Simulation summary

orthorhombic Y3HgS (Pnma, #62) / r²SCAN / product of λ and the phonons' mean square energy in r2SCAN: 64 meV² / logarithmic mean energy of the phonons that couple in r2SCAN: 10.6 meV
half-Heusler TiFeSb, (1 1 0) surface / r2SCAN+rVV10 / work function: 4.19 eV
stannite Cu2ZnGeS4, temperature: 300 / r²SCAN / lattice thermal conductivity along c at 300 K by the Boltzmann equation in r2SCAN: 8.86 W/(m K)
trigonal CaY2S3 (P-3m1, #164) / r²SCAN / density: 4.01 g/cm³ / energy above competing phases: -4 meV/atom / cohesive energy: 5.52 eV/atom / states at Fermi level: 0.29 per eV per atom
CaB4O7 (Pmn21), temperature: 300, mass of: Ca, mass: 200.6 / Boltzmann equation in r2SCAN, with Ca's mass set to 200.6 / share of the lattice thermal conductivity that is tunnelling between modes at 300 K by the Boltzmann equation in r2SCAN, with one element's mass changed: 4.73 % / share of the heat-carrying phonons' scattering that is by four-phonon collisions at 300 K by the Boltzmann equation in r2SCAN, with one element's mass changed: 10.0 % / free path beyond which half of the heat is carried at 300 K by the Boltzmann equation in r2SCAN, with one element's mass changed: 10.0 nm / lattice thermal conductivity along a at 300 K by the Boltzmann equation in r2SCAN, with one element's mass changed: 7.00 W/(m K) / lattice thermal conductivity along b at 300 K by the Boltzmann equation in r2SCAN, with one element's mass changed: 10.30 W/(m K) / lattice thermal conductivity along c at 300 K by the Boltzmann equation in r2SCAN, with one element's mass changed: 10.46 W/(m K)
triclinic Y7Cu3Te12 (P1, #1) / r2SCAN+rVV10 / lattice thermal conductivity in its best direction at 300 K by the Boltzmann equation in r2SCAN: 1.91 W/(m K)
trigonal MgZn2As2 (P-3m1, #164), temperature: 300 / r²SCAN / lattice thermal conductivity along c at 300 K by the Boltzmann equation in r2SCAN: 1.79 W/(m K)
FeV2O6 (C2/m) / r2SCAN+U / computed Kane energy of the transition across the least direct gap: 0.00 eV / computed height of the onset of absorption above the band gap: 0.30 eV / birefringence at 589 nm: 0.438 / refractive index at 589 nm: 2.71
thortveitite-type Sc2Ge2O7 / r2SCAN0 / electronic permittivity: 3.22 / lowest optical vibration at Γ: 69 cm⁻¹ / highest vibration at Γ, with the longitudinal shift: 1121 cm⁻¹
orthorhombic Li2B3O4F3 (P212121, #19) / HSE / computed band gap: 8.58 eV
tetragonal NbPd6In (P4/mmm, #123) / r²SCAN / volume: 15.7 Å³/atom
tetragonal Fe2Pt (I41/amd, #141), (1 1 2) surface / r²SCAN / work function: 4.37 eV
Bi2O3 (Pccn) / r2SCAN with independent particles and HSE06's gap, at 589 nm / birefringence at 589 nm, if that lies below the direct gap: 0.134 / refractive index at 589 nm, if that lies below the direct gap: 2.26
K2Ca2Ge2O7 (P-31m) / HSE / computed band gap: 5.62 eV
tetragonal Y2InSi2 (P4/mbm, #127) / optB86b-vdW / volume: 21.5 Å³/atom
ZnIn2O4 (P4122) / TASK / computed excess of the least direct gap over the band gap in TASK: 0.00 eV
monoclinic DyYO3 (C2, #5) / DD-r2SCANH (remark: 4f levels left out) / excess of the least direct gap over the band gap by DD-r2SCANH: 0.04 eV
monoclinic ZnFeGe2O6 (C2/c, #15) / r2SCAN+U / computed band gap: 0.91 eV
half-Heusler LiZnAs (F-43m) / a learned potential, quasi-harmonic to first order, on a structure that the potential relaxed and DFT didn't / mean linear thermal expansion at 300 K by a learned potential: 15.7 10⁻⁶/K / mean linear thermal expansion from 300 to 1000 K by a learned potential: 16.9 10⁻⁶/K / mean Grüneisen parameter at 300 K by a learned potential: 1.32 / thermal pressure coefficient at 300 K by a learned potential: 2.87 MPa/K / thermal expansion along a at 300 K by a learned potential: 15.7 10⁻⁶/K / thermal expansion along b at 300 K by a learned potential: 15.7 10⁻⁶/K
AgHg2BS4 (I-4), temperature: 300 / Boltzmann equation in r2SCAN / mean width of the phonons, as a share of their frequency, at 300 K by the Boltzmann equation in r2SCAN: 9.76 %
β-Ba2TiO4 / r²SCAN / volume: 17.8 Å³/atom; vs lab value: volume = 17.65 Å³/atom (diffraction)
PtGeSe (Pca21) / a photodiode's simulation (drift-diffusion, with HSE06's gap and AMSET on r2SCAN's bands) / photodiode bandwidth: 47.32 GHz / bandwidth-efficiency product: 47.32 GHz / saturation current density: 5582.9 A/cm² / quantum efficiency at 530 nm: 100 %
tetragonal NpCo2Ge2 (I4/mmm, #139) / r²SCAN / net magnetic moment: 0.00 μB/atom
Ba2ZnAs2 (Ibam) / HSE / complexity factor of the holes in HSE06: 3.4 / hole mass in HSE06, in the lightest direction: 0.39 mₑ / hole mass in HSE06, in the heaviest direction: 2.21 mₑ / least vertical distance from the holes' band to the next, near its edge, in HSE06: 0.04 eV / assured complexity factor of the holes in HSE06: 2.8 / assured density-of-states mass of the holes in HSE06: 1.38 mₑ